DFT (PBEsol) predicts that B2NP [Cm, monoclinic] (+1.5% biaxial strain in the (001) plane) has a first-shell B bond distance (max.) of 1.940 angstrom and a perpendicular strain ε⊥ along the (001) normal of -0.567 %.
DFT (PBE) predicts that SrCaHfTiO6 [I-4] has a computed energy band gap of 2.97 eV.
DFT (PBEsol) gives willemite-II trisilicon tetranitride (remark: without LO-TO splitting) a highest phonon wavenumber at q = 0 (without LO–TO splitting) of 921 cm⁻¹. In experiments on Si3N4 (beta, P63/m), the highest zone-centre phonon is 1045 cm⁻¹ (ceramic, 300 K, micro-Raman).
DFT (PBE) predicts that TiSiC2 [R3m, rhombohedral] (+1.5% biaxial strain in the (0001) plane) has a computed energy band gap of 1.32 eV.
DFT (PBE) predicts that LiMn2N2F2 [Cm, monoclinic] (remark: not the ground state) has a lattice parameter along the a axis of 9.790 angstrom, a b-axis lattice constant of 6.184 angstrom, a c of 6.612 angstrom, a calculated density of 3.728 g cm⁻³, an avg. NN distance rNN of 1.882 angstrom and a lattice parameter β (conventional cell) of 125.5 deg.
DFT (PBEsol) gives Cu2CdSnS4 (copper cadmium tin sulphide) [I-42m, tetragonal] (on the lattice of Cu2CdSnSe4) an avg. NN distance rNN of 2.460 angstrom and an average distance from the S site to its 4 nearest neighbors of 2.505 angstrom.
optB88-vdW gives a two-dimensional crystal of HfZrS4 (+3% uniaxial strain in its plane, at right angles to a shortest lattice vector) a VBM depth below vacuum of 6.71 eV.
PET-OMAD-S (machine-learned potential) gives Ca5As3H [P6_3/mcm, hexagonal] a formation energy of -1.14 eV atom⁻¹.
PET-OMat-S (machine-learned potential) gives Fe9Pt2Co [P4/mmm, tetragonal] a mean atomic volume of 12.6 A^3/atom.
PET-OMat-S (machine-learned potential) gives HfPdSi2 [Pmc21] a Voigt–Reuss–Hill shear modulus of 39.60 GPa, a Hill-averaged Young's modulus of 107.6 GPa, a Poisson's ratio (Voigt–Reuss–Hill average) of 0.359, a longitudinal acoustic velocity (polycrystalline average) of 4.554 km/s, a polycrystalline transverse sound velocity of 2.136 km/s and a Debye temperature (elastic) of 282.3 K.
DFT (PBEsol) predicts that t-zirconium(IV) oxide (+3% uniaxial strain along [001], other dimensions held) has a computed energy band gap of 4.07 eV. Experiment gives unstrained ZrO2 (tetragonal, P42/nmc) a band gap of 5.8 eV.
DFT (PBEsol) gives Pb3HfZr2O9 [P4/mmm] (remark: doubtful) an orientationally averaged effective hole mass (harmonic average) of 1.635 m_0.
MS2 gives beta-antimony dioxide a computed energy band gap of 2.44 eV. As measured, SbO2 (Pna21) has a band gap of 3.26 eV (powder, UV-vis absorption at room temperature).
HSE06@PBE gives cubic tripotassium antimonide a computed energy band gap of 1.81 eV. When it is measured, the band gap is 1.4 eV (cubic, p-type).
PET-OMat-S (machine-learned potential) predicts that Nb3Ti2N5 [I4/mmm, tetragonal] has a formation energy of -1.27 eV atom⁻¹.
DFT (PBE) predicts that MnGa4 [Im-3m, cubic] has a maximum atom-resolved spin moment of 1.263 Bohr magnetons. In the lab, MnGa4 (Im-3m) shows an ordered moment of 0.8 μB (cubic PtHg4 type, for Mn, 1.5 K, neutron powder diffraction).
MACE-MPA-0 (machine-learned potential) gives Ru2PdNiSi4 [Pm, monoclinic] a Voigt–Reuss–Hill shear modulus of 87.24 GPa, a Hill-averaged Young's modulus of 223.9 GPa, a Poisson's ratio (Voigt–Reuss–Hill average) of 0.283, a longitudinal acoustic velocity (polycrystalline average) of 6.294 km/s, a polycrystalline transverse sound velocity of 3.462 km/s and a Debye temperature (elastic) of 480.4 K.
DFT (PBEsol) predicts that wurtzite gallium mononitride [P6_3mc, hexagonal] (+1% biaxial strain in the (0001) plane) has an E(ε) − E(0) of 2.869 meV atom⁻¹ and an average in-plane stress (tensile positive) of 4.133 GPa.
r2SCAN meta-GGA predicts that PtNi3Si4 [Pm, monoclinic] (-0.75% biaxial strain in the (001) plane) has a D(E) averaged from about 0.2 eV below to about 0.2 eV above EF of 0.268 states/eV per atom, an E(ε) − E(0) of 1.521 meV atom⁻¹ and an average in-plane stress (tensile positive) of -2.491 GPa.
r²SCAN+rVV10 gives SrCuOS [Cmcm, orthorhombic] a D(E) averaged from about 0.2 eV below to about 0.2 eV above EF of 0.174 states/eV per atom.
DFT (PBE) gives TaNbO5 [P2/m, monoclinic] a mean atomic volume of 17.8 A^3/atom.
DFT (PBEsol) gives ScIn3N4 [P3m1] a calculated density of 6.104 g cm⁻³, an avg. NN distance rNN of 2.131 angstrom, a lattice parameter along the a axis of 3.535 angstrom, a c of 11.20 angstrom and an average distance from the In site to its 4 nearest neighbors of 2.158 angstrom.
DFT (PBE) predicts that CeNi2SiGe [I4mm, tetragonal] (remark: doubtful) has a D(E) averaged from about 0.2 eV below to about 0.2 eV above EF of 1.365 states/eV per atom.
DFT (PBE) gives double perovskite LiLa2RuO6 (-1.5% biaxial strain in the (100) plane) (remark: not the ground state) a first-shell Ru bond distance (max.) of 1.972 angstrom and a perpendicular strain ε⊥ along the (100) normal of 1.101 %.